La2Cu2I (space group P-6m2, No. 187), same cell size and shape as La2Ni2I
functional: DFT (PBEsol)
remark: doubtful: two programs disagree under PBEsol
bare c-axis plasma frequency ωp,c: 1.930 eV
product of resistivity and electron mean free path along the c direction: 41.33 10⁻¹⁶ Ω m²

TaMo8 (space group I4/mmm), at 1.5 GPa
functional: DFT (r2SCAN)
ΔV/V0: -0.555 %

W3MoC4 (space group Pmm2, No. 25)
functional: DFT (r2SCAN)
room-temperature resistivity: 12 uOhm cm

LiSn2I5 (space group C2, No. 5), +2% axial strain in the [100] direction
functional: DFT (r2SCAN)
longest I–X distance (X = first-shell neighbor): 3.441 angstrom
average lateral strain: -0.399 %

ilmenite-type MgGeO3 (space group R-3), -0.5% uniaxial strain along [0001]
functional: DFT (r2SCAN)
lowest zone-center optical phonon frequency (negative if imaginary): 214.7 cm^-1
mean κ_lat (T = 300 K): 17.79 W/(m K)
lattice thermal conductivity perpendicular to the c axis at 300 K: 19.10 W/(m K)
lattice thermal conductivity in the c direction at 300 K: 15.16 W/(m K)
isotropic average of the lattice thermal conductivity tensor at 300 K in the absence of isotopic disorder: 18.30 W/(m K)

LiTiRhSn (space group F-43m)
functional: GW (G₀W₀@PBEsol)
calculated direct band gap: 1.798 eV

B2 LuZn
functional: rev-vdW-DF2
atomic volume: 21 Å^3/atom
experiment: volume 21.27 Å³/atom (diffraction)

Ta2MoW5 (space group P-4m2)
functional: DFT (PBEsol)
atomic volume: 16 Å^3/atom

BaTaRuAs2 (space group I-4m2, No. 119)
functional: SCAN
remark: doubtful: it includes the strain energy of another functional's geometry
formation energy from the elements: -0.7 eV/atom

Ga3NP2 (space group I-4m2), -3% uniaxial strain along [001]
functional: revPBE0
calculated direct band gap: 2.005 eV

La3As2 (space group C2/m, No. 12)
functional: DFT (r2SCAN)
lattice parameter along the a axis: 7.495 angstrom
lattice parameter b: 4.334 angstrom
lattice constant c: 10.49 angstrom
crystallographic density Dx: 5.523 g/cm³
average nearest-neighbor distance: 3.007 angstrom
average bond length from As to its 6 closest atoms: 3.042 angstrom

CdSbP (space group C2), +1.5% uniaxial strain along [100]
functional: DFT (PBEsol)
remark: doubtful: the gap is so narrow that the bands may be crossed or inverted
calculated Eg: 0.0 eV